formula & symmetry & case & measured & functional & result \\
\hline
ordered ZrTa0.5Nb2.5Se6 & P1 & - & - & DFT (PBEsol) & lowest optical phonon at the zone centre (negative if imaginary) 64.06 cm⁻¹ \\
Fe2PtPd intermetallic & P4/mmm & - & - & DFT (r2SCAN) & lowest optical phonon at the zone centre (negative if imaginary) 107.7 cm⁻¹ \\
lutetium ruthenium gallium boride (LuRu2Ga2B) & P4/mmm & - & - & MS2 & theoretical band gap 0.00 eV \\
Cs2MgPbS4 & I-42m & - & - & PET-OMAD-S (machine-learned potential) & volume 29.4 Å³/atom \\
GaNbO4 & F-43m & +1.5% uniaxial strain along [110] & unstrained GaNbO4 (C2): volume = 12.59 Å³/atom (diffraction) & N12 & volume 24.6 Å³/atom \\
Sr2Li2CoO2S2 & I4/mmm & +1.5% uniaxial strain along [001] & - & hybrid DFT (HSE06) & theoretical band gap 0.00 eV \\
RbSiH2 & C2 & - & - & N12-SX & volume 23.9 Å³/atom \\
Cd2MnI5Cl & Cm & +3% uniaxial strain along [100], other dimensions held & - & r²SCAN+rVV10 & mean distance to the nearest neighbour 2.800 Å; shortest distance from Cd to its first shell of neighbours 2.770 Å; longest distance from Cd to its first shell of neighbours 3.035 Å \\